Calculated properties

We ran DFT-r2SCAN on La2PbO2 (No. 139) and found that its computed energy band gap is 0.00 eV.

When AgRh(SO4)2 (C2/m) is calculated with DFT-HSE06, the computed energy band gap is 3.09 eV.

Experimentally, FeGe (hexagonal kagome (CoSn type), P6/mmm) has a band gap of 0 eV (metallic, no gap). When FeGe (C2/m) is calculated with DFT-r2SCAN, the computed energy band gap is 0.00 eV.

We ran DFT-HSE06 on BeHg2Te3 (No. 36) and found that its computed energy band gap is 1.16 eV.